Simulation summary

PET-OMAD-S (machine-learned potential) run on Cd1 S4 Y2 (I-42d) finished: volume = 24 A^3/atom
r2SCAN+D3(BJ) run on Al2 Ga1 In1 O6 (R3), +2% uniaxial strain along [0001] finished: volume = 10 A^3/atom
PBEsol run on GeSi3C4 (P3m1) finished: volume = 11 A^3/atom
PBEsol run on In2 Se1 Te1 (P4/mmm), at 6 GPa finished: volume = 23 A^3/atom
MACE-MPA-0 (machine-learned potential) run on Cu1 Ti2 W2 (Cm) finished: volume = 15 A^3/atom
PBEsol run on Ti3NbIrCu5 (Amm2), at 8 GPa finished: volume = 13 A^3/atom
PBEsol run on As2 Mn3 P2 W1 (Pm), +3.6% biaxial strain in the (001) plane finished: volume = 14 A^3/atom
r2SCAN run on Ge1 Mg2 O6 Si1 (Cc) finished: volume = 11 A^3/atom
MACE-MPA-0 (machine-learned potential) run on Na3AgO (Pm-3m), -1.6% biaxial strain in the (001) plane finished: volume = 20 A^3/atom
PBE run on monoclinic NaOH, +1% biaxial strain in the (001) plane finished: volume = 11 A^3/atom [expt.: unstrained NaOH (P21/m): volume 10.98 Å³/atom (diffraction)]
rigid-ion Morse (force field) run on O8 Si1 Ti1 Zr2 (I-4) finished: volume = 10 A^3/atom
CHGNet 0.3.0 (machine-learned potential) run on half-Heusler DyPtBi (remark: not the ground state) finished: volume = 26 A^3/atom
PBEsol run on Cl1 Cs1 I1 Rb1 (P4mm), -2.4% biaxial strain in the (001) plane finished: volume = 46 A^3/atom
SevenNet-l3i5+D3(BJ) (machine-learned potential) run on O2 Sn1 Zn1 (P4mm), at 1.5 GPa finished: volume = 15 A^3/atom
PW91 run on Al2 Ga1 N3 (P3m1), P3m1 order with 33% unlike pairs finished: volume = 11 A^3/atom
PBE+D3 run on Ge2 N2 O1 (Imm2), +1.5% uniaxial strain along [010] finished: volume = 14 A^3/atom [expt.: unstrained Ge2 N2 O1 (Cmc21): volume 13.68 Å³/atom (diffraction)]
GFN1-xTB (tight binding) run on CuPt-ordered InGaP₂ finished: volume = 24 A^3/atom
PBE+D4 run on Al2 As1 Ga2 N3 (P3m1), -1% uniaxial strain along [11-20] finished: volume = 13 A^3/atom
PET-OMat-S (machine-learned potential) run on C1 Hf1 N3 Ti3 (R3m), -1% biaxial strain in the (0001) plane finished: volume = 10 A^3/atom
BLYP run on Al3 Ti1 (Imm2) finished: volume = 17 A^3/atom
PBEsol+SOC run on BiNbO4 (Cmmm), at 4 GPa finished: volume = 14 A^3/atom [expt.: BiNbO4 (P-1) at ambient pressure: volume 13.55 Å³/atom (diffraction)]
GFN1-xTB (tight binding) run on Mo4 S1 Se7 (P3m1) (remark: doubtful: it relaxed to a cell whose proportions differ from the given one's by over 8%) finished: volume = 20 A^3/atom
PBE run on YAl4N5 (R-3m), +2% biaxial strain in the (10-10) plane finished: volume = 10 A^3/atom
SCAN run on perovskite CsCdF₃ finished: volume = 18 A^3/atom
PET-MAD-S 1.6 (machine-learned potential) run on α-quartz SiO2 (P3221), -0.75% biaxial strain in the (11-20) plane finished: volume = 12 A^3/atom [expt.: unstrained SiO2 (P3121): volume 12.58 Å³/atom (diffraction)]
PBE+U run on Mn2 O4 S1 (Pnma) finished: volume = 14 A^3/atom
SevenNet-l3i5 (machine-learned potential) run on TiGe (F-43m) finished: volume = 26 A^3/atom
PBEsol run on InGaPAs (P3m1), -0.8% biaxial strain in the (0001) plane finished: volume = 24 A^3/atom
PBE run on Al5 In1 P6 (P31m) finished: volume = 22 A^3/atom
PET-MAD-S 1.6 (machine-learned potential) run on Ge3 N4 (I-43d) finished: volume = 11 A^3/atom
rev-vdW-DF2 run on C1 Ge1 Si1 Sn1 (R3m) finished: volume = 18 A^3/atom
r2SCAN run on Pd1 Pt1 Si2 (Pmn2₁), -1.5% uniaxial strain along [010] finished: volume = 15 A^3/atom